At the r2SCAN level, TlGa5InSb7 (space group R3m, No. 160) shows a frequency of the lowest Γ-point optical mode (negative values denote imaginary frequencies) of 20.17 cm^-1.
According to vdW-DF, 1T-SnSe2 (space group P-3m1, No. 164) has a volume of 30 Å3/atom. Measurements on it find a volume of 25.64 Å³/atom (diffraction).
According to GW (G0W0@HSE06), Zn2MgAs2 (space group P-3m1, No. 164) has a calculated band gap Eg of 0.8 eV.
At the r²SCAN+D3(BJ)+SOC level, ordered Ba0.5Sr0.5In0.5Ga0.5Al (space group Imm2, No. 44) shows an average DOS within approximately ±0.4 eV of the Fermi level of 0.287 states/eV per atom.
According to SG4, AlGa3PN3 (space group Pm, No. 6) (+1.6% uniaxial strain along [100]) has a volume of 13 Å3/atom.
According to PBEsol, Co2RuNb (space group P4/mmm, No. 123) has a volume of 13 Å3/atom.
According to HSE06, Ca2FeO3 (space group P-3m1) has a calculated band gap Eg of 3.1 eV.
At the PBEsol level, InPd2Mn (space group Fm-3m, No. 225) (at 2.5 GPa) shows a volume of 15 Å3/atom.
At the PBEsol level, NiHf3 (space group P4/mmm, No. 123) shows a direction-averaged resistivity scaling figure of merit (ρ0λ) of 11.29 10⁻¹⁶ Ω m², a basal-plane ρλ of 11.58 10⁻¹⁶ Ω m², a ρ0 × λ (∥ c) of 10.75 10⁻¹⁶ Ω m², a Poisson's ratio (Voigt–Reuss–Hill average) of 0.307, a longitudinal wave velocity of the polycrystalline aggregate of 3.941 km s⁻¹ and a transverse elastic wave velocity in the polycrystal of 2.079 km s⁻¹.
According to HSEsol, ordered Hf0.5Zr0.5TaN (space group Imma, No. 74) has an average DOS within approximately ±0.4 eV of the Fermi level of 0.333 states/eV per atom and an energy relative to the composition-weighted average of ZrTaN and HfTaN in their P4/nmm forms of 0.445 meV/atom.
According to optB88-vdW, PdSi (space group Cmcm, No. 63) has a formation energy of -0.3 eV/atom. Experiment gives PdSi (Pnma) a formation enthalpy of -54 kJ/mol.
At the LDA level, FeMn2Si (space group F-43m, No. 216) (on the lattice of Mn2FeGe) (remark: doubtful) shows a magnetic moment of 0.5 Bohr magnetons per atom.
At the HSE06 level, NbWC2 (space group Pmm2, No. 25) shows a frequency of the lowest Γ-point optical mode (negative values denote imaginary frequencies) of 172.3 cm^-1.
According to r2SCAN, ordered NaBeAs0.25P0.75 (space group I4mm, No. 107) has a lattice parameter along the a axis of 5.363 Å, a unit-cell edge length c of 13.43 Å, a ρ of 2.544 g cm⁻³, an avg. NN distance rNN of 2.471 Å, a distance from arsenic to the closest atom in its first coordination shell of 2.350 Å and a longest As bond length in the first coordination shell of 2.350 Å.
At the r2SCAN level, antiperovskite InNi3N shows a volume of 11 Å3/atom.
At the r2SCAN level, HgZn2TeSe2 (space group Imm2) shows a calculated band gap Eg of 0.5 eV.